Computed values

* GeSi4C4Sn (space group Cm), neutral Ge-on-C antisite (site 3 of 4), 30-atom cell: DFT-PBEsol average outward breathing displacement of the defect's nearest neighbours 0.428 angstrom, maximum atomic displacement in the host lattice 0.428 angstrom
* ordered Cd₀.₅Hg₀.₅Te₀.₃₇₅S₀.₁₂₅Se₀.₅ (space group R3m): DFT-PBEsol volumetric mass density 6.787 g/cm³, average nearest-neighbor distance ⟨d_NN⟩ 2.648 angstrom, lattice parameter a 8.832 angstrom, c-axis length 21.54 angstrom, mean interatomic distance between sulfur and its 4 nearest neighbouring atoms 2.582 angstrom, mean interatomic distance between tellurium and its 4 nearest neighbouring atoms 2.783 angstrom
* CoCuSn₂ (space group P-3m1), (10-10) facet, 6.9 Å thick layer: DFT-PBEsol calculated band gap 0.00 eV
* SrMn₂As₂ (space group P-3m1), Mn_As⁰ center, relative to the pure elements, supercell of 30 atoms: SevenNet-0 (machine-learned potential) (remark: not the ground state) E_f 3.28 eV
* TiPtSe₄ (space group P-3m1): PBE+D3(BJ) stiffness matrix element C33 58.99 GPa, stiffness matrix element C44 27.16 GPa, ν_H 0.243
* Pt₃Au₂Cu (space group C2/m): DFT-PBE DOS within ~0.2 eV of E_F 0.548 states/eV per atom
* ordered Mg₀.₅Zn₀.₅Br₂ (space group P2/m), ultrathin sheet, 1 layer thick: GLLB-SC calculated band gap 5.49 eV
* hcp Zn: DFT-PBEsol average volume per atom 14.2 Å³ per atom; vs experiment: volume = 15.21 Å³/atom (diffraction)
* CuInSn2O6 (space group R3): DFT-PBE average volume per atom 13.0 Å³ per atom
* NbSiC₂ (space group P3m1): DFT-PBE DOS within ~0.2 eV of E_F 0.604 states/eV per atom, average band velocity magnitude at E_F 2.932 10⁵ m/s
* TiSSe, ultrathin sheet: DFT-HSE06 work function φ 5.27 eV
* ilmenite-type MgSnO₃, (0001) facet, 4.7 Å thick layer: revPBE+D3(BJ) valence band maximum below the vacuum level 5.66 eV
* RuIr (space group R-3m): SevenNet-l3i5 (machine-learned potential) average volume per atom 14.2 Å³ per atom
* rutile HfO2 (space group P42/mnm), (001) surface, 6.4 Å film: DFT-PBEsol surface energy per unit area 1.74 J/m²
* Cu2Sb (space group P4/nmm): DFT-PBE DOS within ~0.4 eV of E_F 0.314 states/eV per atom
* CoPd (space group R-3m), (10-10) facet, 4.6 Å thick layer: DFT-PBE average nearest-neighbor distance ⟨d_NN⟩ 2.455 angstrom, film thickness measured between the outermost atomic centers 3.523 angstrom, shortest interatomic distance 2.360 angstrom